DFT results

formula & symmetry & functional & calculated VBM–CBM gap [eV] & experiment \\
\hline
YGeTe3 & P-31m, no. 162 & HSE06 hybrid DFT & 1.37 & - \\
stannic pyrophosphate (SnP2O7) & P6_3/m, no. 176 & HSE06 hybrid DFT & 6.38 & - \\
RbAgIn2O4 & P-3m1, no. 164 & HSE06 hybrid DFT & 2.18 & - \\
CuCd2AlTe4 & I-42m, no. 121 & HSE06 hybrid DFT & 1.79 & - \\
Zn3BeTe4 & P6_3mc, no. 186 & DD-r2SCANH with spin-orbit coupling & 2.59 & - \\
Sc2GeS4 & Ima2, no. 46 & G0W0 with spin-orbit coupling & 2.11 & - \\
LiCuMg2Te2I2 & P-42_1m, no. 113 & HSE06 hybrid DFT & 3.02 & - \\
Bi16AuZr15O56 & P1, no. 1 & r2SCAN meta-GGA & 0.95 & - \\
MgPS3F & R-3, no. 148 & DD-r2SCANH & 4.67 & - \\
Li2YCuP2 & P3m1 & HSE06 hybrid DFT & 0.47 & - \\
Ba3Y2O5Cl2 & I4/mmm, no. 139 & HSE06 hybrid DFT & 5.19 & - \\
Cu2In2Se3S & C2, no. 5 & HSE06 with spin-orbit coupling & 0.82 & CuInSe1.5S0.5 (alloy, I-42d): band gap 1.1 eV (film, 295 K, optical transmission) \\